CoMgSrF<sub>6</sub> in P-31c, No. 163 by PBE+U -> max. atomic spin moment m<sub>s</sub> 2.790 Bohr magnetons
Pd<sub>2</sub>IrCo<sub>2</sub>Si<sub>5</sub> in P4mm, No. 99, at 3 GPa by r²SCAN -> density of states within about 0.2 eV of the Fermi energy 0.510 states/eV per atom
CuPt-ordered Ga2PAs in R3m, +2% biaxial strain in the (0001) plane by PBEsol -> lattice strain Δd/d<sub>0</sub> of the (0001) planes -0.867 %
ScTaO4 in Cmmm, -2% biaxial strain in the (100) plane by HSE06 -> calculated smallest direct gap 4.093 eV
AlGa<sub>3</sub>As<sub>2</sub>P<sub>2</sub> in Cm, No. 8 by SevenNet-0 (machine-learned potential) (remark: without LO-TO splitting) -> highest optical phonon frequency at Γ 383 1/cm
PbCl<sub>2</sub> in Fm-3m, No. 225, +1.5% uniaxial strain along [110] by HSE06 -> calculated smallest direct gap 5.184 eV [experiment: PbCl2 (Pnma): band gap 4.86 eV (probably a direct gap, at an unstated temperature, from optical spectra, on microcrystals embedded in NaCl)]
MnW in P4/mmm, No. 123 by PBE -> magnetic moment 0.00 Bohr magnetons per atom
TaVSe5 in I4mm, at 1 GPa by CHGNet 0.3.0 (machine-learned potential) -> volume 37.4 A^3/atom
YIn2Ga9N12 in P1, +3% biaxial strain in the (010) plane, other dimensions held by MACE-MPA-0 (machine-learned potential) -> total energy per atom referenced to zero strain 20.38 meV atom⁻¹, ⟨σ<sub>∥</sub>⟩ (tension positive) 7.903 GPa
Ni<sub>4</sub>Hf<sub>3</sub> in R-3, No. 148 by PET-OMat-S (machine-learned potential) -> shear modulus (VRH average) 42.58 GPa, Hill-averaged Young's modulus 117.2 GPa, second-order elastic constant C<sub>11</sub> 212.3 GPa, second-order elastic constant C<sub>12</sub> 134.8 GPa, second-order elastic constant C<sub>13</sub> 119.6 GPa, second-order elastic constant C<sub>33</sub> 241.9 GPa
Se in P3<sub>1</sub>21, No. 152 by HSE06@PBE -> calculated E<sub>gap</sub> 0.99 eV [experiment: band gap 1.8 eV (0 K)]
ReTaW<sub>2</sub>S<sub>8</sub> in P-6m2, No. 187, -1% uniaxial strain along [11-20] by PBE+D3(BJ) -> lattice parameter c 23.90 angstrom, ρ 7.792 g/cm3, average nearest-neighbor distance ⟨d<sub>NN</sub>⟩ 2.412 angstrom, d<sub>min</sub>(W–first shell) 2.412 angstrom, longest W bond length in the first coordination shell 2.424 angstrom, mean lateral strain ε<sub>lat</sub> 0.213 %
AlGaInP<sub>3</sub> in P3m1, No. 156 by HSE06@PBE -> calculated smallest direct gap 1.750 eV
Ta<sub>5</sub>TiC<sub>6</sub> in P-3m1, No. 164 by revTPSS -> density of states within about 0.4 eV of the Fermi energy 0.308 states/eV per atom
Cd<sub>6</sub>S<sub>2</sub>Se<sub>3</sub>Te in P31m, No. 157, +1.2% uniaxial strain along [0001] by PBEsol -> volume 28.0 A^3/atom
Pb<sub>2</sub>SbNbO<sub>6</sub> in Amm2, No. 38 by PBE -> m<sub>e</sub>* 0.57 m0